First-principles data

When Ge2SSe in R-3m is calculated with GGA-PBEsol, the volume is 20.3 Å3/atom. When Ruddlesden-Popper Ba2S4Zr is calculated with DFT-LDA, the volume is 26.5 Å3/atom. We ran optB88-vdW on tin(IV) oxide (SnO2) in P6222 (at 6 GPa) (remark: doubtful: it relaxed to a cell whose proportions differ from the given one's by over 8%) and found that its volume is 18.6 Å3/atom. In experiments on SnO2 (P42/mnm) at ambient pressure, the volume is 11.92 Å³/atom (diffraction). When NbO9Ru2Sr3 in Cmmm (-2% biaxial strain in the (001) plane) is calculated with MACE-MPA-0 (machine-learned potential), the volume is 12.8 Å3/atom. When Al2In3P5 in Imm2 is calculated with MACE-MPA-0 (machine-learned potential), the volume is 24.1 Å3/atom. When GST225 (Ge2Sb2Te5) in Cm is calculated with MACE-MPA-0 (machine-learned potential), the volume is 32.5 Å3/atom. We ran GGA-PBE on AsCa4O3Rb in P-6m2 and found that its volume is 25.1 Å3/atom. When Cs2F6RbY in Fm-3m is calculated with PET-MAD-S 1.6 (machine-learned potential), the volume is 22.3 Å3/atom. As measured, it has a volume of 22.29 Å³/atom (diffraction). We ran PET-OMat-S (machine-learned potential) on B2GeNi2Y in I4/mmm and found that its volume is 13.4 Å3/atom. When GeO8Zr3 in Cmmm is calculated with r²SCAN, the volume is 12.0 Å3/atom. Measurements on GeO8Zr3 (I-42m) find a volume of 10.91 Å³/atom (diffraction). We ran MACE-MPA-0 (machine-learned potential) on HfSi4Ti2Zr in Pmm2 and found that its volume is 16.3 Å3/atom. We ran PBE+U on Co2O7Re2 in R-3m and found that its volume is 11.6 Å3/atom.